DFT results

Compound  Space group  System  Functional  Remark  Result  measured
Sn4GeTe4Se  R3m  -  r2SCAN+rVV10 and r2SCAN  -  largest longitudinal component of the piezoelectric stress tensor in any direction 10.3 C/m2; magnitude of the hydrostatic piezoelectric coefficient dh 73.0 pC/N; effective g33 along the optimum direction 99.3 mV m/N; highest electromechanical coupling constant K² (thickness mode) 43.7 %; maximum squared thickness-shear coupling factor 66.1 %  -
VNa3O3S  R3c  -  r2SCAN meta-GGA  -  √⟨u²⟩ per Cartesian component for Na at 0 K 0.070 Å; √⟨u²⟩ per Cartesian component for V at 0 K 0.044 Å; √⟨u²⟩ per Cartesian component for O at 0 K 0.067 Å; √⟨u²⟩ per Cartesian component for S at 0 K 0.059 Å  -
La2Al4O9  Pbam  -  r2SCAN meta-GGA  has imaginary modes  min. phonon freq. (imag. as negative) -119 cm⁻¹; ω_max 980 cm⁻¹; frequency of the uppermost LO branch as q → 0 980 cm⁻¹  -
Rb2Ni(SO4)2·6H2O  P21/c  -  r2SCAN+U  -  √⟨u²⟩ per Cartesian component for Rb at 0 K 0.057 Å; √⟨u²⟩ per Cartesian component for Ni at 0 K 0.048 Å; √⟨u²⟩ per Cartesian component for H at 0 K 0.135 Å; √⟨u²⟩ per Cartesian component for S at 0 K 0.050 Å; √⟨u²⟩ per Cartesian component for O at 0 K 0.072 Å  -
MgSb2F12  P-1  CB electrons  HSE06+SOC  -  (S²σ/τ)_max at room temperature 3.6 ×10¹⁰ W/(m K² s); (S²σ/τ)_max at T = 600 K 9.8 ×10¹⁰ W/(m K² s); (S²σ/τ)_max at T = 900 K 17 ×10¹⁰ W/(m K² s)  -
TiZrO4  P2/c  -  r2SCAN meta-GGA  -  √⟨u²⟩ per Cartesian component for Zr at 298 K 0.058 Å; √⟨u²⟩ per Cartesian component for Ti at 298 K 0.058 Å; √⟨u²⟩ per Cartesian component for O at 298 K 0.072 Å  -
double perovskite MnNiLu2O6  -  -  r2SCAN+U and HSE06  -  highest polar LO phonon frequency 695 cm⁻¹  -
BaCaC2O6  P21/m  -  r2SCAN meta-GGA  -  rate of change of the top mode's frequency with pressure 5.8 cm-1/GPa; mode Grüneisen parameter γ of the highest optical phonon 0.23; minimum Grüneisen coefficient of vibrational modes with wavenumbers of at least 50 cm-1 -0.2; bulk modulus 60 GPa  bulk modulus 57 GPa (barytocalcite, monoclinic, single crystal, 300 K, high-pressure single-crystal and powder XRD)